DFT results

With RPBE, we obtain for the (210) surface of TmPtGa (space group Pnma) an adsorption energy of N by RPBE of -0.43 eV.

With r2SCAN+rVV10, we obtain for Sc2Te3 (space group P3m1, No. 156) a formation energy of -1.23 eV per atom.

Calculations on cubic Ca3N2 with r2SCAN+rVV10 yield a surface energy of the lowest termination of (001) of 1.253 J/m² and a work function of the lowest termination of (001) of 3.10 eV.

Calculations on PdSi15C16 (space group Cm, No. 8) with DFT-r2SCAN yield a density of 3.54 g/cm³, an energy above competing phases of 182 meV/atom and a cohesive energy of 6.24 eV/atom.

Calculations on Ba2ZnS3 (space group Pnma) with DFT-r2SCAN yield a theoretical band gap of 2.36 eV. In experiments on it, the band gap is 3.18 eV (powder, optical absorption spectrum).

Calculations on Mn11Ge8 (space group Pnma) with DFT-r2SCAN yield a density of 7.35 g/cm³, an energy above competing phases of 27 meV/atom, a cohesive energy of 3.66 eV/atom and a states at Fermi level of 0.45 per eV per atom. When Mn11Ge8 (Pnma) is measured, the density is 7.38 g/cm³ (orthorhombic).

Calculations on Rb24PbCd7I40 (space group I-4m2, No. 119) with HSEsol yield a volume of 43.9 Å³ per atom.

With DFT-r2SCAN, we obtain for interstitial chlorine (Cl_i) in Sc5TiN6 (space group C2/m, No. 12) (remark: with the framework broken) a binding energy of one added Cl atom of -5.15 eV.

Calculations on FeCo6Al5(112) (space group Cmmm, No. 65) with DFT-r2SCAN yield a surface energy of 2.62 J/m².

With DFT-r2SCAN, we obtain for VRh4Pt4 (space group I4/mmm, No. 139) a formation energy of -0.31 eV per atom.

Calculations on InS (space group R3m, No. 160) with HSE06+D3 yield a volume of 25.4 Å³ per atom. Measurements on InS (Pnnm) find a volume of 23.29 Å³/atom (diffraction).

Calculations on ZnHf4N3 (space group P63/mmc, No. 194) with DFT-PBEsol yield a theoretical band gap of 0.00 eV.